Computed values

Mn2Fe2PdNi11 in Amm2 was studied in SevenNet-l3i5 (machine-learned potential), where its bulk modulus equals 166 GPa.
B2 ScCu in Pm-3m was studied in DFT-PBE, where its bulk modulus equals 89 GPa.
Ga4N3P in P-43m was studied in PET-OMAD-S (machine-learned potential), where its bulk modulus equals 141 GPa.
Within DFT-r2SCAN, rocksalt TaC is found to have a bulk modulus of 340 GPa. Experimentally, it has a bulk modulus of 330 GPa (298 K, isothermal).
Within MACE-MPA-0 (machine-learned potential), LaMn2Li3 in P6/mmm (remark: not the ground state) is found to have a bulk modulus of 35 GPa.
Within SevenNet-0 (machine-learned potential), Sc4IrCuAl2 in R-3m is found to have a bulk modulus of 92 GPa.
Within PET-OMat-S (machine-learned potential), Ir3HgN in Pm-3m is found to have a bulk modulus of 233 GPa.
Within MACE-MPA-0 (machine-learned potential), K3PCl6 in Fm-3m is found to have a bulk modulus of 17 GPa.
Nd2ZnTiO6 in P4/mmm was studied in rigid-ion Morse (force field), where its bulk modulus equals 150 GPa.
NbSiC2 in R3m was studied in PET-OMat-S (machine-learned potential), where its bulk modulus equals 184 GPa.
Within DFT (LDA), fcc Cu is found to have a bulk modulus of 186 GPa. In the lab, it shows a bulk modulus of 137.8 GPa.
sphalerite ZnTe was studied in SevenNet-l3i5 (machine-learned potential), where its bulk modulus equals 45 GPa. When it is measured, the bulk modulus is 51 GPa.
In3Te4 in Fd-3m was studied in DFT-PBEsol, where its bulk modulus equals 42 GPa.
Within DFT-PBE, Ti in Fm-3m is found to have a bulk modulus of 108 GPa. Experiment gives Ti (hcp, P63/mmc) a bulk modulus of 108 GPa.
Within MACE-MPA-0 (machine-learned potential), CdCuSSe in Pmm2 is found to have a bulk modulus of 54 GPa.
In2GaP2As in I-4m2 was studied in DFT-PBEsol, where its bulk modulus equals 67 GPa.
Ca2CdZnO4 in P4/mmm was studied in SevenNet-0 (machine-learned potential), where its bulk modulus equals 115 GPa.
Within DFT (LDA), cubic perovskite PbGeO3 is found to have a bulk modulus of 198 GPa. Experiment gives it a bulk modulus of 196 GPa (powder, Birch-Murnaghan fit to diamond-anvil-cell P-V data).
HfNbTi2O8 in Cmmm was studied in CHGNet 0.3.0 (machine-learned potential), where its bulk modulus equals 181 GPa.
Within WC, half-Heusler NbFeSb is found to have a bulk modulus of 182 GPa.
Within AM05, B3 AlP is found to have a bulk modulus of 85 GPa. In the lab, AlP (F-43m) shows a bulk modulus of 95 GPa.
TaNb4P5 in C2/m was studied in PET-OMat-S (machine-learned potential), where its bulk modulus equals 161 GPa.
RuCuAl2 in P4/mmm was studied in PET-OMat-S (machine-learned potential), where its bulk modulus equals 154 GPa.
Within MACE-MPA-0 (machine-learned potential), V6CuNi in Pm-3 is found to have a bulk modulus of 134 GPa.
Within MACE-MPA-0 (machine-learned potential), Ag2CuSn in Pm is found to have a bulk modulus of 75 GPa.
ZrTaSi2 in P4/mmm was studied in DFT-PBEsol, where its bulk modulus equals 144 GPa.
Within PET-OMat-S (machine-learned potential), TaNbWC3 in P3m1 is found to have a bulk modulus of 326 GPa.
Within GFN1-xTB (tight binding), GaAlP2 in P-4m2 is found to have a bulk modulus of 69 GPa.
AlGa3Sb3As in Cm was studied in DFT-PBEsol, where its bulk modulus equals 55 GPa.
Within DFT-PBEsol, breithauptite (NiSb) in P63/mmc (started as P63/mmc) is found to have a bulk modulus of 129 GPa.
CoCrGe2 in P21 was studied in PET-OMat-S (machine-learned potential), where its bulk modulus equals 140 GPa.
HfZrNi6 in P-6m2 was studied in PET-OMat-S (machine-learned potential), where its bulk modulus equals 178 GPa.